HfMn2 (space group P63/mmc) by r2SCAN meta-GGA → formation enthalpy -0.19 eV atom⁻¹ [experiment: formation enthalpy = -60.9 kJ/mol (powder, high-temperature direct synthesis calorimetry)]
TmLuO2(O2) (space group P21/m) by r²SCAN+rVV10 (remark: 4f levels left out) → theoretical band gap 4.35 eV